Calculated properties

[PBEsol] orthorhombic BiIn7Au4 (#38), +1.6% biaxial strain parallel to (100): density of states N(E) averaged over approximately EF ± 0.4 eV = 0.363 states/eV per atom
[HSE06@PBE] wurtzite boron monophosphide (#186), at p = 7.5 GPa: theoretical smallest direct gap = 3.615 eV; vs observed: BP (F-43m): smallest direct gap = 4.25 eV (film, photo- and electroreflectance)